crystal, symmetry, case, functional, remark, result, measured
InGaZnO4, R3m, +2.4% axial strain in the [11-20] direction, PET-MAD-S 1.6+D3(BJ) (machine-learned potential), -, "ΔE vs. the undeformed cell 3.154 meV per atom; uniaxial stress (+ tensile, − compressive) 3.652 GPa", -
Mn3CoNi4, Cmmm, +0.8% equibiaxial strain in (001), DFT (PBE), -, longest center-to-vertex distance in the Co coordination polyhedron 2.669 Å; lattice strain Δd/d0 of the (001) planes -0.631 %, -
PtPdSi4, R-3m, strained +1.5% in shear between [1-100] and [0001], DFT (PBE), -, ⟨dNN⟩ 2.519 Å; shortest Pt–neighbor distance in the first coordination shell 2.518 Å; longest center-to-vertex distance in the Pt coordination polyhedron 2.613 Å, -
β-H2CoO2, -, -1% equibiaxial strain in (0001), LDA+U, -, spin polarisation of the electronic states near the Fermi level -100 %; largest single-site spin moment (m_max) 2.653 μB, -
GeBi2Te4, -, "2D sheet, in-plane uniaxial ε = +0.8%, ⊥ shortest lattice translation", DFT (PBE), -, electron effective mass 0.11 m_0, -
YGa2N3, P-3m1, -, DFT (PBE), without LO-TO splitting, highest phonon wavenumber at q = 0 (without LO–TO splitting) 597 cm-1, -
rock-salt InN, Fm-3m, -, DFT (r2SCAN), -, volume 12.6 Å3/atom, InN (P63mc): volume 15.39 Å³/atom (diffraction)
PdNi6Cu2Sn3, P-3m1, -4.5% equibiaxial strain in (0001), optB86b-vdW, -, density of states within about 0.4 eV of the Fermi energy 0.516 states/eV per atom, -
PbSn2C3, P3m1, -2% axial strain in the [0001] direction, DFT (PBEsol), -, volume 16.4 Å3/atom, -
Sc2AlN3, Immm, -, DFT (PBEsol), -, configurational energy relative to the ordered C2/m structure containing 44% unlike pairs 16.65 meV per atom, -
ordered Ta0.4Nb0.6N, C2/m, -, PET-OMat-S (machine-learned potential), -, volume 11.0 Å3/atom, -
ordered In0.75Ga0.25As, Pmm2, -, r2SCAN+rVV10, -, VRH shear modulus G 32.12 GPa; Young's modulus (Voigt–Reuss–Hill average) 82.42 GPa; Poisson's ratio from the Hill-averaged bulk and shear moduli 0.283; empirically estimated Vickers hardness 4.850 GPa; aggregate compressional wave velocity VP 4.373 km s⁻¹, -
β-Co, -, -, SCAN, -, density of states within about 0.2 eV of the Fermi energy 0.592 states/eV per atom; Fermi velocity averaged over the Fermi surface 5.469 10⁵ m/s; spin polarisation of the electronic states near the Fermi level -56.69 %; largest single-site spin moment (m_max) 1.847 μB, "Co (cubic close-packed (fcc), nanocrystalline, Fm-3m): ordered moment 1.8 μB (film, 21.6 nm, for Co, 300 K, SQUID magnetometry)"
Ti3Se5S, -, "sheet, +0.5% biaxial strain in its plane", DFT (PBE), -, density of states within about 0.2 eV of the Fermi energy 0.237 states/eV per atom; ΔE vs. the undeformed cell 0.163 meV per atom; average in-plane stress (tensile positive) 0.413 N/m, -
Si2CGe, Pm, -1.5% equibiaxial strain in (001), DFT (PBE), -, volume 14.9 Å3/atom, -
AgInCuSn, Pm, P = 4.5 GPa, DFT (PBEsol), -, volume 18.5 Å3/atom, -
Rb4Sb3Br3, Cm, -, DFT (PBEsol), -, volume 39.8 Å3/atom, -
WMoP3N, Cm, -, PET-MAD-S 1.6 (machine-learned potential), without LO-TO splitting, highest phonon wavenumber at q = 0 (without LO–TO splitting) 708 cm-1, -
paraelectric LiNbO3, -, "biaxially strained by +1.5% in the (11-20) plane, cell otherwise fixed", DFT (PBE), -, calculated electronic band gap 2.39 eV, "unstrained LiNbO3 (phase not stated): band gap 4.19 eV (6 K, indirect, optical absorption)"
AlBNAs, P-6m2, -, r2SCAN+SOC, -, electron effective mass 0.26 m_0, -
Sc2InN3, I4/mmm, -, DFT (r2SCAN), doubtful: it includes the strain energy of another functional's geometry, formation energy -1.43 eV atom⁻¹, -
ZrTiBr3Cl3, P31m, -, PBE+D3(BJ), -, unit cell dimension a 6.512 Å; c 5.965 Å; crystallographic density Dx 3.678 g/cm3; ⟨dNN⟩ 2.510 Å; shortest Zr–neighbor distance in the first coordination shell 2.512 Å; longest center-to-vertex distance in the Zr coordination polyhedron 3.026 Å, -
ordered Hf0.5Zr0.5Se2, -, "2D sheet, +3% uniaxial strain along the shortest lattice vector", DFT (PBE), without LO-TO splitting, highest phonon wavenumber at q = 0 (without LO–TO splitting) 237 cm-1, -
Ta, I4/mmm, -, DFT (PBE), -, "crystallographic density Dx 16.12 g/cm3; ⟨dNN⟩ 2.798 Å; unit cell dimension a 2.798 Å; c 4.760 Å; ⟨dNN⟩ (Ta site, 12-fold coordination) 2.996 Å", "Ta (bcc, Im-3m): density 16654 kg/m³ (293 K)"
WZr2TiSi4, Pm, -, SevenNet-0 (machine-learned potential), -, formation energy -0.71 eV atom⁻¹, -
ZrMoN2, P-6m2, +0.5% axial strain in the [1-100] direction, DFT (PBE), -, volume 11.1 Å3/atom, -
LaSbRu2O6, R3, -, rSCAN, doubtful: it includes the strain energy of another functional's geometry, formation energy -1.74 eV atom⁻¹, -
Mg2Zn2Si4P3N5, P1, -1% axial strain in the [100] direction, DFT (PBE), -, electron effective mass 0.62 m_0, -
ordered Ta0.5Nb0.5VSi2, Pmmm, P = 2.5 GPa, DFT (PBEsol), -, volume 14.0 Å3/atom, -
CrNbSe4, P-6m2, -, rVV10, doubtful, formation energy -0.56 eV atom⁻¹, -
ordered InGa0.5Al0.5O3, P-6m2, P = 4 GPa, DFT (PBEsol), -, harmonic mean of the directional hole effective masses 1.780 m_0, -
GaAl2PAs2, P3m1, "under uniaxial strain of +1% in the [0001] direction, other dimensions fixed", DFT (PBEsol), -, min. optical phonon freq. at Γ (imag. as negative) 62.21 cm-1, -